First-principles data

[r2SCANh] rocksalt lithium bromide: C33 = 47.4 GPa, C44 = 21.3 GPa, C66 = 21.3 GPa; vs measured: C44 19.1 GPa (rock salt, single crystal)
[CAM-B3LYP] spinel ZnFe2O4 [Fd-3m], on the r2SCAN+U structure: calculated min. direct gap = 5.95 eV; vs measured: smallest direct gap 2.33 eV (spinel, ceramic, optical, partially inverted spinel, diffuse reflectance)
[SCAN] Rh2O3 [R-3c]: formation energy from the elements = -0.98 eV/atom; vs measured: Rh2O3 (phase not stated): formation enthalpy -383 kJ/mol, or -0.7939 eV/atom (298 K)
[SCAN] osmium sesquisilicide [Pbcn, No. 60]: atomic volume = 13.8 Å³/atom; vs measured: volume 13.74 Å³/atom (diffraction)
[PBE+D3] CoPS3 [C2/m]: a = 5.724 angstrom, unit-cell edge length b = 9.907 angstrom, lattice parameter c = 6.255 angstrom, angle between the a and c axes = 107.95 degrees; vs measured: a = 5.895, b = 10.19 Å (monoclinic layered, single crystal, 160 K, single-crystal neutron diffraction, on the paper's own axes)
[revPBE] Ga₂BaGe₂O₈ [P2₁/c, No. 14]: atomic volume = 16.8 Å³/atom; vs measured: volume 15.61 Å³/atom (diffraction)
[revPBE+D3] Fe₃Y [R-3m, No. 166]: μ_spin(Y) = 0.28 μB, μ_spin(Fe) = 2.17 μB; vs measured: ordered moment 1.77 μB (polycrystal, for Fe, 2 K, mean over Fe sites)
[HSEsol] Rb₄GeP₄S₁₂ [C2/c, No. 15]: a = 12.358 angstrom, unit-cell edge length b = 8.127 angstrom, lattice parameter c = 23.597 angstrom, angle between the a and c axes = 100.92 degrees
[vdW-DF3-opt2] Ni2SiO4 [Fd-3m] (remark: in its own antiferromagnetic order): net magnetic moment μ = 0.00 μB per atom
[PBE0] cubic cesium hexabromostannate: calculated min. direct gap = 3.43 eV
[HSE06] L21 FeCo₂Si: a = 5.615 angstrom; vs measured: a = 5.647 Å (L2_1 full-Heusler)
[r2SCAN] delafossite silver indium oxide [R-3m, No. 166]: a = 3.284 angstrom, lattice parameter c = 18.951 angstrom; vs measured: a = 3.277, c = 18.887 Å (3-layer polytype, powder XRD)
[vdW-DF-cx] Nd3Ni13B2 [P6/mmm]: formation energy from the elements = -0.39 eV/atom
[PBEsol] Heusler SnMnPd₂: formation energy from the elements = -0.36 eV/atom
[r2SCAN] PrFe4P12 [Im-3]: atomic volume = 13.9 Å³/atom; vs measured: volume 14.03 Å³/atom (diffraction)
[PBEsol] lanthanum copper oxysulfide [P4/nmm, No. 129]: formation energy from the elements = -2.10 eV/atom